Relaxed structures from a DFT study of Bi on Dy's site in Dy2O3 (Ia-3)

They can include metastable forms and reference structures, such as a clean host or a free molecule. Learned potentials proposed many of the starting structures, and made any amorphous part.

A periodic cell (BiDy31O48, charge +2), relaxed in r2SCAN with forces of up to 0.22 eV/Å left:
80
Lattice="0 0 -10.5989 0 10.5989 0 10.5989 0 0" pbc="T T T"
Dy 7.911 2.316 -10.591
Dy 2.675 3.012 -10.563
O 9.175 9.285 -9.676
O 3.817 1.379 -9.555
O 6.806 3.927 -9.56
O 1.494 6.705 -9.552
O 9.677 1.417 -9.289
O 1.045 3.818 -9.223
O 6.342 6.809 -9.239
O 4.209 9.104 -9.23
O 1.31 9.678 -9.183
O 6.705 1.049 -9.106
O 3.924 4.254 -9.101
O 9.226 6.391 -9.105
Dy 5.312 2.658 -8.286
Dy 0.01 7.913 -8.286
Dy 3.009 0.037 -7.926
Dy 2.314 5.314 -7.943
Dy 7.606 5.314 -7.946
Dy 8.28 10.588 -7.913
Dy 0.036 2.676 -7.59
Dy 5.281 7.942 -7.61
O 1.377 1.046 -6.783
O 9.234 4.258 -6.809
O 3.919 6.35 -6.787
O 6.669 9.556 -6.81
O 4.252 1.499 -6.676
O 6.349 3.813 -6.682
O 1.04 6.808 -6.673
O 9.547 9.103 -6.707
O 9.103 1.371 -6.393
O 6.785 6.679 -6.355
O 1.499 3.925 -6.348
O 3.791 9.235 -6.343
Dy -0.001 -0.001 -5.303
Dy 5.298 0 -5.302
Dy 2.658 2.315 -5.288
Dy 7.942 2.99 -5.319
Dy 0 5.298 -5.302
Dy 5.299 5.301 -5.302
Dy 2.655 7.607 -5.285
Dy 7.937 8.282 -5.313
O 6.807 1.361 -4.258
O 9.1 6.673 -4.257
O 3.812 3.921 -4.25
O 1.494 9.227 -4.211
O 1.05 1.494 -3.896
O 9.555 3.792 -3.93
O 4.247 6.785 -3.922
O 6.343 9.101 -3.928
O 3.927 1.042 -3.793
O 6.677 4.246 -3.816
O 1.36 6.342 -3.793
O 9.219 9.554 -3.824
Dy 5.314 2.655 -2.993
Dy 10.556 7.927 -3.011
Dy 2.316 0.009 -2.689
Dy 2.988 5.284 -2.658
Dy 8.28 5.287 -2.662
Dy 7.59 10.555 -2.674
Dy 10.587 2.685 -2.321
Dy 5.286 7.941 -2.32
O 1.369 4.207 -1.499
O 6.671 6.344 -1.501
O 3.892 9.549 -1.497
O 9.285 0.925 -1.423
O 6.39 1.495 -1.375
O 4.257 3.793 -1.366
O 9.553 6.776 -1.382
O 0.926 9.177 -1.317
O 9.103 3.893 -1.053
O 3.791 6.671 -1.043
O 6.775 9.22 -1.046
O 1.418 1.313 -0.924
Dy 5.298 0.002 -0.003
Dy 5.298 5.3 -0.001
Dy 10.598 5.299 -0.002
Dy 7.926 7.589 -0.045
Dy 2.686 8.282 -0.011
Bi 10.593 10.592 -0.008

A periodic cell (BiDy31O48), relaxed in r2SCAN:
80
Lattice="0 0 -10.5989 0 10.5989 0 10.5989 0 0" pbc="T T T"
Dy 2.672 8.263 -10.594
O 3.798 1.366 -9.562
O 6.791 3.924 -9.564
O 1.5 6.654 -9.559
O 9.043 9.184 -9.492
O 9.495 1.55 -9.202
O 1.049 3.789 -9.234
O 6.341 6.782 -9.232
O 4.273 9.098 -9.23
O 6.663 1.042 -9.11
O 3.932 4.251 -9.11
O 9.226 6.32 -9.109
O 1.405 9.487 -9.052
Dy 5.299 2.642 -8.298
Dy 10.588 7.923 -8.277
Dy 2.311 5.288 -7.957
Dy 7.606 5.289 -7.955
Dy 8.272 0.007 -7.936
Dy 3.007 10.594 -7.947
Dy 0.001 2.654 -7.602
Dy 5.307 7.942 -7.613
O 1.374 1.04 -6.81
O 9.226 4.253 -6.796
O 3.932 6.336 -6.807
O 6.672 9.55 -6.797
O 4.26 1.491 -6.679
O 6.344 3.794 -6.679
O 1.046 6.782 -6.677
O 9.556 9.097 -6.665
O 9.106 1.371 -6.335
O 1.501 3.923 -6.348
O 6.801 6.666 -6.349
O 3.812 9.218 -6.348
Dy 2.653 2.302 -5.311
Dy 7.95 2.989 -5.303
Dy 0.003 5.293 -5.308
Dy 5.302 5.293 -5.308
Dy 2.655 7.597 -5.312
Dy 7.953 8.286 -5.303
Dy 0.002 10.593 -5.305
Dy 5.302 10.594 -5.309
O 6.791 1.368 -4.267
O 3.804 3.922 -4.264
O 9.105 6.665 -4.265
O 1.499 9.216 -4.28
O 1.052 1.49 -3.946
O 9.558 3.805 -3.937
O 4.26 6.792 -3.936
O 6.344 9.096 -3.938
O 3.933 1.036 -3.819
O 6.673 4.251 -3.808
O 1.378 6.332 -3.819
O 9.23 9.546 -3.801
Dy 5.297 2.645 -3.003
Dy 0.002 7.931 -3.012
Dy 2.997 5.298 -2.659
Dy 8.293 5.297 -2.656
Dy 2.332 10.578 -2.677
Dy 7.599 10.595 -2.668
Dy 0.015 2.663 -2.338
Dy 5.307 7.944 -2.317
O 9.194 1.108 -1.568
O 1.379 4.265 -1.503
O 6.672 6.335 -1.505
O 3.945 9.546 -1.505
O 6.33 1.49 -1.384
O 4.261 3.804 -1.384
O 9.556 6.799 -1.379
O 1.117 9.036 -1.414
O 1.557 1.397 -1.114
O 9.105 3.936 -1.055
O 3.813 6.664 -1.051
O 6.808 9.221 -1.053
Dy 7.933 2.322 -0.021
Dy 2.661 2.998 -0.008
Dy 0.002 5.293 -0.006
Dy 5.302 5.292 -0.008
Dy 7.941 7.589 -0.005
Bi 0.004 10.591 -0.008
Dy 5.303 10.592 -0.007

A periodic cell (BiDy31O48, charge -2), relaxed in r2SCAN:
80
Lattice="0 0 -10.5989 0 10.5989 0 10.5989 0 0" pbc="T T T"
Dy 5.282 0.012 -10.595
Dy 0.007 5.282 -10.588
Dy 5.306 5.319 -10.59
Dy 2.676 8.267 -10.532
O 6.769 3.947 -9.551
O 1.512 6.61 -9.553
O 3.773 1.376 -9.537
O 8.947 9.143 -9.321
O 1.064 3.774 -9.224
O 6.348 6.801 -9.225
O 4.311 9.114 -9.207
O 6.607 1.046 -9.088
O 9.299 1.706 -9.099
O 3.94 4.269 -9.096
O 9.225 6.31 -9.121
O 1.489 9.31 -8.913
Dy 5.281 2.647 -8.287
Dy 10.592 7.928 -8.23
Dy 2.314 5.282 -7.953
Dy 7.611 5.301 -7.964
Dy 2.969 10.573 -7.95
Dy 8.266 0.073 -7.923
Dy 10.572 2.654 -7.627
Dy 5.322 7.958 -7.603
O 1.375 1.065 -6.826
O 9.225 4.282 -6.775
O 3.936 6.344 -6.799
O 6.671 9.567 -6.774
O 4.266 1.504 -6.662
O 6.344 3.8 -6.665
O 1.05 6.771 -6.653
O 9.56 9.106 -6.64
O 9.114 1.394 -6.283
O 1.504 3.942 -6.331
O 6.804 6.667 -6.345
O 3.821 9.226 -6.322
Dy 0.011 0.007 -5.318
Dy 5.318 0.01 -5.296
Dy 2.646 2.315 -5.319
Dy 7.958 2.998 -5.276
Dy 0.011 5.308 -5.281
Dy 5.303 5.303 -5.298
Dy 2.637 7.612 -5.298
Dy 7.957 8.308 -5.305
O 6.8 1.374 -4.254
O 3.801 3.937 -4.257
O 9.094 6.684 -4.255
O 1.478 9.224 -4.292
O 1.046 1.512 -3.992
O 9.566 3.829 -3.928
O 4.256 6.803 -3.933
O 6.344 9.095 -3.918
O 9.208 9.588 -3.882
O 3.947 1.05 -3.833
O 6.667 4.256 -3.797
O 1.374 6.348 -3.8
Dy 5.301 2.637 -2.99
Dy 10.539 8.002 -2.959
Dy 2.371 10.593 -2.675
Dy 2.996 5.323 -2.642
Dy 8.307 5.296 -2.642
Dy 7.639 10.541 -2.6
Dy 0.07 2.675 -2.333
Dy 5.296 7.958 -2.294
O 9.142 1.275 -1.65
O 1.392 4.315 -1.487
O 6.683 6.345 -1.506
O 1.279 8.95 -1.461
O 3.962 9.562 -1.497
O 6.308 1.478 -1.378
O 4.28 3.823 -1.375
O 9.589 6.717 -1.391
O 1.699 1.496 -1.297
O 9.106 3.96 -1.04
O 3.827 6.671 -1.035
O 6.72 9.209 -1.011
Bi 10.194 10.188 -0.408
Dy 8.001 7.64 -0.061
Dy 7.926 2.371 -0.009
Dy 2.652 2.973 -0.029

A periodic cell (BiDy31O48, charge -1, atomic moments summing to 0.7 μB), relaxed in r2SCAN:
80
Lattice="0 0 -10.5989 0 10.5989 0 10.5989 0 0" pbc="T T T"
Dy 5.296 0.004 -10.597
Dy 0.003 5.297 -10.597
Dy 2.684 8.254 -10.566
O 3.78 1.366 -9.555
O 6.774 3.94 -9.55
O 1.507 6.627 -9.55
O 8.989 9.162 -9.362
O 9.389 1.587 -9.18
O 1.045 3.78 -9.235
O 6.344 6.795 -9.228
O 4.29 9.107 -9.215
O 6.627 1.05 -9.093
O 3.924 4.253 -9.11
O 9.224 6.314 -9.108
O 1.42 9.39 -9.014
Dy 5.28 2.645 -8.291
Dy 10.583 7.922 -8.243
Dy 2.309 5.28 -7.956
Dy 7.604 5.297 -7.954
Dy 2.968 10.58 -7.962
Dy 8.254 0.035 -7.915
Dy 10.579 2.639 -7.632
Dy 5.311 7.951 -7.603
O 1.365 1.046 -6.82
O 9.223 4.26 -6.793
O 3.932 6.339 -6.804
O 6.662 9.554 -6.773
O 4.253 1.491 -6.677
O 6.338 3.797 -6.669
O 1.05 6.775 -6.661
O 9.555 9.1 -6.631
O 9.106 1.386 -6.31
O 1.49 3.924 -6.347
O 6.802 6.668 -6.34
O 3.807 9.224 -6.341
Dy 0.003 0.004 -5.304
Dy 5.301 0.002 -5.3
Dy 2.644 2.31 -5.321
Dy 7.95 2.998 -5.29
Dy 0.001 5.301 -5.299
Dy 5.299 5.3 -5.301
Dy 2.646 7.605 -5.304
Dy 7.956 8.297 -5.289
O 6.794 1.373 -4.256
O 3.796 3.932 -4.262
O 9.106 6.681 -4.253
O 1.492 9.225 -4.287
O 1.05 1.508 -3.974
O 9.553 3.828 -3.938
O 4.26 6.803 -3.933
O 6.347 9.107 -3.92
O 3.939 1.051 -3.826
O 6.667 4.261 -3.798
O 1.372 6.345 -3.806
O 9.226 9.572 -3.815
Dy 5.296 2.647 -2.996
Dy 10.593 7.971 -2.975
Dy 2.356 10.584 -2.679
Dy 2.997 5.311 -2.65
Dy 8.296 5.311 -2.644
Dy 7.625 10.594 -2.63
Dy 0.034 2.686 -2.347
Dy 5.311 7.957 -2.304
O 9.162 1.239 -1.611
O 1.385 4.291 -1.494
O 6.68 6.348 -1.494
O 3.969 9.557 -1.501
O 6.313 1.493 -1.376
O 4.259 3.808 -1.377
O 9.571 6.786 -1.374
O 1.238 8.99 -1.439
O 1.586 1.421 -1.211
O 9.099 3.97 -1.044
O 3.827 6.663 -1.047
O 6.785 9.227 -1.029
Bi 10.471 10.472 -0.129
Dy 7.921 2.357 -0.017
Dy 2.638 2.969 -0.021
Dy 5.301 5.302 0
Dy 7.971 7.626 -0.006

A periodic cell (BiDy31O48, charge +1, atomic moments summing to 0.9 μB), relaxed in r2SCAN:
80
Lattice="0 0 -10.5989 0 10.5989 0 10.5989 0 0" pbc="T T T"
Dy 2.668 3 -10.587
O 3.811 1.37 -9.56
O 6.8 3.923 -9.565
O 1.498 6.676 -9.557
O 9.109 9.233 -9.583
O 9.577 1.486 -9.247
O 1.049 3.802 -9.231
O 6.344 6.792 -9.238
O 4.244 9.098 -9.233
O 6.685 1.044 -9.11
O 3.931 4.25 -9.108
O 9.229 6.353 -9.11
O 1.363 9.569 -9.115
Dy 5.306 2.648 -8.294
Dy 0.003 7.916 -8.285
Dy 2.315 5.299 -7.953
Dy 7.61 5.298 -7.955
Dy 3.009 0.013 -7.941
Dy 8.281 10.593 -7.929
Dy 0.022 2.659 -7.601
Dy 5.296 7.94 -7.615
O 1.379 1.04 -6.8
O 9.233 4.252 -6.806
O 3.927 6.341 -6.798
O 6.673 9.55 -6.806
O 4.259 1.492 -6.678
O 6.351 3.801 -6.682
O 1.045 6.792 -6.678
O 9.551 9.096 -6.689
O 9.107 1.367 -6.366
O 1.501 3.922 -6.351
O 6.794 6.668 -6.356
O 3.804 9.224 -6.349
Dy 2.656 2.307 -5.303
Dy 7.95 2.986 -5.312
Dy 0.003 5.293 -5.307
Dy 5.303 5.294 -5.307
Dy 2.654 7.602 -5.302
Dy 7.947 8.279 -5.311
Dy 0.003 10.592 -5.308
Dy 5.302 10.592 -5.307
O 6.8 1.363 -4.266
O 3.811 3.919 -4.26
O 9.104 6.665 -4.264
O 1.498 9.22 -4.248
O 1.052 1.49 -3.924
O 9.559 3.795 -3.936
O 4.254 6.785 -3.933
O 6.346 9.094 -3.936
O 3.932 1.037 -3.809
O 6.677 4.245 -3.816
O 1.372 6.334 -3.809
O 9.226 9.547 -3.815
Dy 5.307 2.646 -2.999
Dy 10.583 7.926 -3.014
Dy 2.995 5.288 -2.66
Dy 8.289 5.289 -2.662
Dy 2.324 10.593 -2.685
Dy 7.595 10.574 -2.674
Dy 0.003 2.671 -2.329
Dy 5.298 7.939 -2.321
O 9.241 1.017 -1.499
O 1.376 4.234 -1.504
O 6.673 6.337 -1.506
O 3.92 9.543 -1.504
O 6.362 1.49 -1.381
O 4.26 3.795 -1.376
O 9.555 6.786 -1.383
O 1.027 9.1 -1.368
O 9.105 3.911 -1.057
O 6.794 9.217 -1.054
O 1.495 1.354 -1.031
O 3.804 6.664 -1.049
Dy 7.924 2.316 -0.008
Dy 0.003 5.293 -0.008
Dy 5.302 5.293 -0.008
Dy 7.936 7.586 -0.027
Dy 2.681 8.272 -0.007
Bi 0.003 10.593 -0.007
Dy 5.302 10.593 -0.009

A periodic cell (BiDy31O48, charge +2), relaxed in r2SCAN:
80
Lattice="0 0 -10.5989 0 10.5989 0 10.5989 0 0" pbc="T T T"
O 6.791 3.937 -9.554
O 9.151 9.235 -9.551
O 3.687 1.326 -9.48
O 1.488 6.708 -9.546
O 9.548 1.503 -9.232
O 1.033 3.826 -9.233
O 6.313 6.829 -9.232
O 4.212 9.2 -9.152
O 6.655 1.053 -9.113
O 3.924 4.238 -9.115
O 9.215 6.358 -9.089
O 1.458 9.638 -9.026
Dy 5.328 2.689 -8.308
Dy 10.584 7.927 -8.272
Dy 8.293 0 -7.95
Dy 2.308 5.3 -7.952
Dy 7.609 5.3 -7.952
Bi 3.019 0 -7.95
Dy 10.584 2.673 -7.631
Dy 5.327 7.91 -7.594
O 1.459 0.965 -6.876
O 4.212 1.4 -6.75
O 9.214 4.243 -6.813
O 3.923 6.359 -6.787
O 6.655 9.544 -6.791
O 6.315 3.77 -6.671
O 1.033 6.775 -6.671
O 9.549 9.097 -6.67
O 9.152 1.365 -6.351
O 1.489 3.892 -6.358
O 3.687 9.273 -6.421
O 6.791 6.661 -6.35
Dy 2.654 2.323 -5.272
Dy 7.959 2.98 -5.304
Dy 5.298 5.298 -5.29
Dy 10.588 5.283 -5.298
Dy 2.607 7.576 -5.284
Dy 7.959 8.272 -5.299
Dy 5.348 10.586 -5.26
Dy 10.587 10.56 -5.28
O 6.795 1.354 -4.272
O 3.801 3.919 -4.26
O 9.11 6.669 -4.252
O 1.501 9.217 -4.239
O 1.055 1.501 -3.971
O 9.546 3.796 -3.937
O 4.247 6.802 -3.932
O 6.344 9.1 -3.93
O 3.938 1.044 -3.825
O 6.672 4.246 -3.812
O 1.37 6.334 -3.81
O 9.236 9.551 -3.807
Dy 5.304 2.66 -2.991
Dy -0.001 7.935 -2.975
Dy 2.32 0 -2.653
Dy 7.626 0 -2.653
Dy 2.992 5.299 -2.652
Dy 8.284 5.299 -2.651
Dy 10.597 2.664 -2.328
Dy 5.303 7.94 -2.314
O 9.236 1.047 -1.497
O 1.369 4.264 -1.495
O 6.671 6.354 -1.493
O 3.938 9.556 -1.479
O 6.344 1.498 -1.375
O 4.246 3.796 -1.371
O 9.544 6.803 -1.367
O 1.055 9.098 -1.333
O 1.501 1.381 -1.065
O 9.111 3.93 -1.051
O 3.801 6.68 -1.043
O 6.794 9.245 -1.034
Dy 5.347 0.013 -0.044
Dy 10.587 0.039 -0.024
Dy 7.958 2.327 -0.006
Dy 2.607 3.022 -0.02
Dy 5.298 5.301 -0.014
Dy 10.588 5.317 -0.007
Dy 7.957 7.62 -0.001
Dy 2.654 8.277 -0.033

A periodic cell (BiDy31O48), relaxed in r2SCAN with forces of up to 0.12 eV/Å left:
80
Lattice="0 0 -10.5989 0 10.5989 0 10.5989 0 0" pbc="T T T"
O 3.853 1.415 -9.636
O 6.798 3.929 -9.56
O 1.491 6.662 -9.56
O 9.086 9.221 -9.556
O 4.296 9.037 -9.274
O 9.555 1.494 -9.233
O 1.039 3.804 -9.23
O 6.35 6.787 -9.226
O 6.675 1.042 -9.105
O 3.924 4.263 -9.108
O 9.224 6.336 -9.11
O 1.326 9.511 -9.15
Dy 5.311 2.662 -8.305
Dy 10.581 7.933 -8.291
Bi 2.982 0.002 -7.952
Dy 8.292 -0.001 -7.951
Dy 2.306 5.3 -7.951
Dy 7.604 5.301 -7.952
Dy 10.582 2.667 -7.611
Dy 5.311 7.939 -7.599
O 1.326 1.087 -6.752
O 9.223 4.264 -6.795
O 3.924 6.336 -6.794
O 6.674 9.556 -6.798
O 6.351 3.813 -6.678
O 1.038 6.794 -6.673
O 9.556 9.104 -6.669
O 4.297 1.565 -6.628
O 9.087 1.377 -6.346
O 1.492 3.936 -6.343
O 6.797 6.671 -6.343
O 3.85 9.187 -6.27
Dy 5.315 0.012 -5.29
Dy 10.578 0.006 -5.283
Dy 2.643 2.325 -5.283
Dy 7.945 2.997 -5.3
Dy 5.297 5.295 -5.302
Dy 10.594 5.3 -5.299
Dy 2.643 7.593 -5.29
Dy 7.948 8.292 -5.3
O 3.802 3.931 -4.251
O 9.096 6.672 -4.257
O 1.487 9.228 -4.264
O 6.804 1.378 -4.247
O 1.042 1.498 -3.913
O 9.552 3.804 -3.929
O 4.254 6.788 -3.927
O 6.348 9.104 -3.929
O 3.927 1.049 -3.798
O 6.669 4.256 -3.804
O 1.367 6.341 -3.8
O 9.221 9.552 -3.8
Dy 5.3 2.651 -2.988
Dy 10.595 7.948 -2.996
Dy 2.305 0 -2.651
Dy 7.607 0.001 -2.653
Dy 2.991 5.299 -2.652
Dy 8.289 5.299 -2.651
Dy 10.594 2.652 -2.308
Dy 5.299 7.947 -2.317
O 9.22 1.048 -1.505
O 1.368 4.257 -1.504
O 6.668 6.342 -1.501
O 3.927 9.548 -1.506
O 6.349 1.493 -1.376
O 4.255 3.811 -1.379
O 9.552 6.795 -1.375
O 1.042 9.101 -1.39
O 3.801 6.667 -1.053
O 6.803 9.22 -1.059
O 1.486 1.372 -1.039
O 9.097 3.927 -1.046
Dy 7.948 2.308 -0.003
Dy 2.645 3.007 -0.014
Dy 5.298 5.303 -0.003
Dy 10.595 5.298 -0.005
Dy 7.945 7.603 -0.005
Dy 2.643 8.274 -0.022
Dy 5.315 10.589 -0.013
Dy 10.579 10.593 -0.021

A periodic cell (BiDy31O48, charge +1, atomic moments summing to 0.9 μB), relaxed in r2SCAN:
80
Lattice="0 0 -10.5989 0 10.5989 0 10.5989 0 0" pbc="T T T"
O 3.781 1.369 -9.559
O 6.793 3.932 -9.558
O 1.49 6.686 -9.555
O 9.12 9.229 -9.555
O 9.553 1.499 -9.232
O 1.038 3.813 -9.231
O 6.333 6.806 -9.227
O 4.251 9.108 -9.217
O 6.666 1.047 -9.109
O 3.923 4.251 -9.11
O 9.22 6.348 -9.098
O 1.387 9.577 -9.09
Dy 5.32 2.675 -8.306
Dy 10.585 7.931 -8.282
Bi 3.001 -0.001 -7.951
Dy 8.293 0 -7.951
Dy 2.306 5.301 -7.951
Dy 7.607 5.299 -7.952
Dy 10.584 2.669 -7.621
Dy 5.319 7.924 -7.597
O 1.387 1.024 -6.814
O 9.22 4.253 -6.804
O 3.924 6.348 -6.791
O 6.666 9.551 -6.795
O 4.251 1.492 -6.686
O 6.334 3.793 -6.676
O 1.037 6.787 -6.672
O 9.553 9.1 -6.671
O 9.121 1.371 -6.347
O 1.491 3.914 -6.349
O 6.794 6.667 -6.347
O 3.781 9.231 -6.343
Dy 5.329 0.002 -5.279
Dy 2.647 2.323 -5.275
Dy 7.952 2.988 -5.304
Dy 5.297 5.297 -5.297
Dy 10.592 5.292 -5.3
Dy 2.627 7.586 -5.287
Dy 7.953 8.283 -5.301
Dy 10.584 10.58 -5.282
O 6.798 1.368 -4.259
O 3.802 3.925 -4.255
O 9.104 6.67 -4.255
O 1.494 9.223 -4.252
O 1.046 1.498 -3.942
O 9.549 3.8 -3.932
O 4.251 6.795 -3.929
O 6.344 9.104 -3.932
O 3.932 1.047 -3.81
O 6.67 4.251 -3.808
O 1.369 6.337 -3.806
O 9.227 9.551 -3.803
Dy 5.301 2.653 -2.988
Dy 10.597 7.94 -2.987
Dy 2.313 0 -2.652
Dy 7.612 0 -2.652
Dy 2.991 5.299 -2.651
Dy 8.286 5.299 -2.652
Dy 10.596 2.658 -2.317
Dy 5.3 7.947 -2.316
O 9.227 1.047 -1.502
O 1.368 4.261 -1.498
O 6.669 6.349 -1.496
O 3.931 9.553 -1.493
O 6.344 1.495 -1.373
O 4.251 3.804 -1.374
O 9.548 6.799 -1.372
O 1.046 9.1 -1.362
O 1.494 1.376 -1.052
O 9.104 3.928 -1.049
O 3.802 6.674 -1.048
O 6.798 9.23 -1.046
Dy 5.329 -0.001 -0.026
Dy 10.583 0.019 -0.022
Dy 7.953 2.315 -0.003
Dy 2.627 3.013 -0.017
Dy 5.296 5.302 -0.006
Dy 10.591 5.308 -0.004
Dy 7.952 7.611 -0.001
Dy 2.648 8.277 -0.029

A periodic cell (BiDy63O96, charge +2), relaxed in r2SCAN:
160
Lattice="-10.5989 -10.5989 0 -10.5989 0 -10.5989 0 -10.5989 -10.5989" pbc="T T T"
O -12.02 -11.912 -20.272
O -14.851 -14.395 -19.833
O -17.276 -16.943 -19.702
Dy -13.593 -15.894 -18.546
Dy -12.922 -10.608 -18.506
Dy -15.91 -13.254 -18.207
Dy -10.557 -7.926 -18.183
O -17.276 -14.852 -17.391
O -14.525 -11.643 -17.403
O -9.221 -9.558 -17.39
O -16.943 -19.703 -17.276
O -14.852 -17.391 -17.276
O -11.659 -12.099 -17.309
O -12.102 -9.225 -16.997
O -19.702 -17.277 -16.942
O -14.409 -14.525 -16.949
Dy -13.254 -18.207 -15.909
Dy -15.899 -15.899 -15.899
Dy -18.546 -13.593 -15.894
Dy -13.254 -12.918 -15.895
Dy -10.595 -10.605 -15.89
Dy -7.942 -8.293 -15.881
O -14.394 -19.834 -14.85
O -17.391 -17.276 -14.851
O -12.1 -14.533 -14.855
O -9.111 -11.972 -14.86
O -14.397 -9.23 -14.859
O -11.643 -17.403 -14.525
O -16.949 -14.409 -14.525
O -14.855 -12.101 -14.532
O -9.561 -9.108 -14.531
O -11.643 -6.799 -14.529
O -14.525 -16.949 -14.409
O -19.834 -14.851 -14.394
O -9.229 -14.86 -14.396
O -11.973 -11.647 -14.417
O -6.668 -9.555 -14.4
Dy -15.894 -18.546 -13.593
Dy -10.6 -13.251 -13.589
Dy -18.207 -15.91 -13.253
Dy -12.918 -15.894 -13.254
Dy -13.588 -10.601 -13.251
Dy -3.014 -10.641 -13.271
Dy -12.905 -5.316 -13.255
Dy -8.294 -10.601 -13.245
Dy -10.608 -18.507 -12.922
Dy -15.894 -13.255 -12.918
Dy -5.316 -13.256 -12.905
Dy -10.597 -7.953 -12.903
O -9.225 -16.997 -12.101
O -14.532 -14.856 -12.1
O -17.309 -11.659 -12.099
O -6.666 -11.637 -12.09
O -11.972 -9.554 -12.097
O -9.226 -6.339 -12.087
O -11.912 -20.272 -12.019
O -11.647 -14.417 -11.973
O -9.553 -12.098 -11.973
O -14.859 -9.111 -11.971
O -4.201 -9.097 -11.973
O -6.339 -6.802 -11.968
O -11.64 -3.808 -11.977
O -20.273 -12.019 -11.912
O -12.099 -17.309 -11.659
O -17.403 -14.526 -11.642
O -6.798 -14.53 -11.642
O -14.417 -11.973 -11.647
O -3.808 -11.977 -11.64
O -9.101 -9.226 -11.644
O -12.09 -6.667 -11.636
Dy -7.927 -18.183 -10.557
Dy -10.605 -15.89 -10.595
Dy -13.251 -13.589 -10.6
Dy -18.506 -12.922 -10.608
Dy -7.952 -12.904 -10.597
Dy -15.89 -10.595 -10.604
Dy -10.599 -10.601 -10.599
Dy -5.307 -10.603 -10.593
Dy -13.245 -8.295 -10.6
Dy -2.691 -8.276 -10.59
Dy -7.947 -7.61 -10.598
Dy -10.593 -5.307 -10.603
Dy -5.3 -5.301 -10.598
Dy -13.271 -3.015 -10.641
O -9.108 -14.532 -9.561
O -12.097 -11.973 -9.553
O -17.39 -9.221 -9.557
O -6.78 -9.225 -9.551
O -14.399 -6.669 -9.555
O -3.795 -6.673 -9.555
O -9.099 -3.889 -9.539
O -0.925 -9.179 -9.285
O -9.557 -17.39 -9.221
O -14.859 -14.397 -9.229
O -16.997 -12.101 -9.225
O -6.338 -12.087 -9.227
O -11.644 -9.101 -9.225
O -9.551 -6.781 -9.225
O -9.286 -0.926 -9.179
O -11.971 -14.86 -9.111
O -9.225 -11.645 -9.101
O -14.531 -9.562 -9.108
O -3.889 -9.539 -9.099
O -6.665 -6.343 -9.097
O -11.973 -4.201 -9.096
Dy -10.6 -13.246 -8.294
Dy -15.881 -7.943 -8.292
Dy -5.303 -7.944 -8.279
Dy -10.589 -2.692 -8.276
Dy -12.904 -10.597 -7.952
Dy -8.293 -15.882 -7.942
Dy -18.183 -10.557 -7.926
Dy -7.609 -10.598 -7.947
Dy -8.28 -5.304 -7.944
Dy -2.991 -5.289 -7.944
Dy -10.597 -7.948 -7.609
Dy -5.304 -2.652 -7.605
O -14.53 -11.643 -6.798
O -9.225 -9.551 -6.78
O -11.968 -6.339 -6.801
O -1.365 -6.347 -6.803
O -6.673 -4.249 -6.789
O -9.555 -14.4 -6.668
O -11.636 -12.09 -6.666
O -6.343 -9.098 -6.665
O -4.249 -6.789 -6.672
O -9.556 -3.796 -6.672
O -6.801 -11.969 -6.339
O -12.087 -9.227 -6.338
O -9.097 -6.666 -6.343
O -3.807 -3.922 -6.346
O -6.804 -1.365 -6.348
Dy -13.256 -12.905 -5.316
Dy -10.603 -10.593 -5.307
Dy -5.3 -10.6 -5.299
Dy -7.943 -8.28 -5.303
Dy -2.652 -7.606 -5.304
Dy -10.599 -5.301 -5.3
Dy -5.298 -5.299 -5.298
Dy 0 -5.3 -5.298
Dy -7.944 -2.992 -5.289
Dy -5.3 -0.001 -5.299
O -1.495 -3.922 -4.255
O -9.096 -11.973 -4.201
O -6.789 -6.673 -4.249
O -9.539 -9.099 -3.889
O -6.346 -3.807 -3.922
O -4.255 -1.496 -3.921
O -11.977 -11.64 -3.808
O -6.673 -9.556 -3.795
O -3.922 -6.347 -3.806
Dy -10.641 -13.272 -3.014
Dy -5.288 -7.945 -2.991
Dy -8.276 -10.59 -2.691
Dy -7.605 -5.304 -2.652
O -3.921 -4.256 -1.495
O -6.347 -6.804 -1.365
O -9.178 -9.286 -0.925
Dy -5.299 -5.301 0
Bi 0 0 0
